PET-OMat-S (machine-learned potential) run on ZrTiN (space group Pmn2_1) finished: bulk modulus = 178 GPa
DFT (PBE) run on Ba2TiSnO6 (space group Fm-3m) finished: density = 6.478 g/cm³, mean distance to the nearest neighbour = 2.187 Å, lattice constant a = 8.198 Å, mean distance from the Sn site to its 6 nearest neighbours = 2.103 Å
HSE06@PBE run on BaAl2B2O7 (space group R32) finished: theoretical band gap = 6.4 eV; vs expt.: optical gap = 6.19 eV
PET-OMat-S (machine-learned potential) run on β-Sn3N4 finished: shear modulus (Hill average) = 29.88 GPa, Young's modulus (Hill average) = 82.16 GPa, elastic constant C11 = 148.5 GPa, elastic constant C12 = 98.60 GPa, elastic constant C13 = 64.58 GPa, elastic constant C33 = 240.8 GPa; vs expt.: Sn3N4 (γ, spinel, Fd-3m): shear modulus = 64 GPa (nanoindentation)
rVV10 run on GeSiCSn (space group P3m1) finished: formation energy = 0.4 eV per atom
DFT (r2SCAN) run on MnCr2O4 (space group Fd-3m) finished: largest spin moment on one atom = 4.376 μB
r2SCAN+rVV10 run on LaZn (space group Pm-3m) finished: formation energy = -0.3 eV per atom; vs expt.: formation enthalpy = -60 kJ/mol (give or take 0.053, at 298 K, by solution calorimetry in tin)
DFT (PBE) run on rocksalt TiC (space group Fm-3m), +3% biaxial strain in the (111) plane (remark: doubtful) finished: mean Fermi velocity = 5.228 10⁵ m/s
PBE0@PBE run on SnSiO4 (space group P21), -0.5% biaxial strain in the (010) plane (remark: doubtful: the step to a band edge, which was taken from another method's bands, may not hold here) finished: theoretical band gap = 5.0 eV
DFT (PBE) run on Ge2SnN4 (space group Pm) (remark: doubtful) finished: hole mass (harmonic mean over directions) = 3.245 m_e
DFT (PBE) run on Zn3S2Te (space group I-4m2), -4.5% biaxial strain in the (001) plane, other dimensions held finished: theoretical smallest direct gap = 1.222 eV
DFT (PBEsol) run on rocksalt AlN finished: Poisson's ratio (Hill average) = 0.164, longitudinal speed of sound in a polycrystal = 11.75 km/s, transverse speed of sound in a polycrystal = 7.451 km/s, elastic Debye temperature = 1206 K; vs expt.: AlN (P63mc): Poisson's ratio = 0.25 (ceramic, 298 K), longitudinal speed of sound = 10.4 km/s; AlN (wurtzite, P63mc): transverse speed of sound = 6333 m/s, Debye temperature = 962 K (for T < 300 K)
BLYP run on wurtzite GaSb (space group P6_3mc) (remark: without LO-TO splitting) finished: highest zone-center phonon = 197 cm⁻¹; vs expt.: GaSb (zinc blende, F-43m): highest zone-centre phonon = 225.6 cm⁻¹ (Raman scattering)
WC run on CoNiGeSi (space group Pm) finished: density of states within about 0.2 eV of the Fermi level = 0.367 states/eV per atom
DFT (r2SCAN) run on Al2NP (space group P3m1), -1% biaxial strain in the (0001) plane finished: lattice constant a = 3.428 Å, lattice constant c = 5.781 Å, density = 2.792 g/cm³, mean distance to the nearest neighbour = 2.016 Å, shortest distance from N to its first shell of neighbours = 1.894 Å, longest distance from N to its first shell of neighbours = 2.041 Å
TPSS run on Zr2Si3C3Sn2 (space group R3m) (remark: doubtful: it includes the strain energy of another functional's geometry) finished: formation energy = 0.1 eV per atom
DFT (PBEsol) run on Ga3P2Sb (space group P3m1), on the lattice of In3P2Sb (remark: without LO-TO splitting) finished: highest zone-center phonon = 275 cm⁻¹; vs expt.: Ga3P2Sb (alloy, F-43m): highest zone-centre phonon = 335 cm⁻¹ (film, Raman scattering)
PET-OMAD-S (machine-learned potential) run on TaWCN (space group P31m) finished: volume = 11 Å³ per atom
MACE-MPA-0 (machine-learned potential) run on GdAg3B (space group Pm-3m) finished: bulk modulus = 76 GPa
PBE0 run on WMo2Si6 (space group C222), -2.4% uniaxial strain along [001], other dimensions held finished: theoretical band gap = 1.0 eV
PBE0@PBE run on B3PAsSb (space group P3m1) finished: theoretical smallest direct gap = 2.895 eV
DFT (r2SCAN) run on PbSnSSe (space group Pmm2), -2.25% biaxial strain in the (001) plane finished: energy relative to the unstrained cell = 8.817 meV/atom, mean in-plane stress, positive in tension = -2.241 GPa
DFT (PBE) run on MnPtAgPb (space group F-43m) finished: density of states within about 0.2 eV of the Fermi level = 0.397 states/eV per atom, mean Fermi velocity = 6.322 10⁵ m/s, spin polarisation near the Fermi level = -21.67 %, largest spin moment on one atom = 4.375 μB
MACE-MPA-0 (machine-learned potential) run on Ta4NbCr3C4 (space group Pm) finished: formation energy = -0.4 eV per atom
PET-OMAD-S (machine-learned potential) run on SnYSbS4 (space group I-4m2) (remark: without LO-TO splitting) finished: highest zone-center phonon = 257 cm⁻¹
HSE06@PBE run on MoSSe, 2D slab, +1.5% uniaxial strain in its plane, at right angles to a shortest lattice vector, other dimensions held (remark: doubtful) finished: ionization energy = 6.2 eV
MS2 run on SnMoS2Se2 (space group P2/m) (remark: doubtful: it includes the strain energy of another functional's geometry) finished: formation energy = -0.3 eV per atom
DFT (PBE) run on ScMnP (space group I4_1md) finished: volume = 16 Å³ per atom
GLLB-SC run on ordered Ge1.5Si1.5N4 (space group Pm), -2.25% uniaxial strain along [010] finished: theoretical band gap = 5.3 eV
DFT (PBEsol) run on SiGeP2O (space group P2_1) finished: theoretical band gap = 1.0 eV
PBE+D3(BJ) run on Cd2Hg2SeSTe2 (space group Pmm2) finished: formation energy = -0.3 eV per atom
MACE-MPA-0 (machine-learned potential) run on TlCu7O4 (space group C2/m) finished: bulk modulus = 72 GPa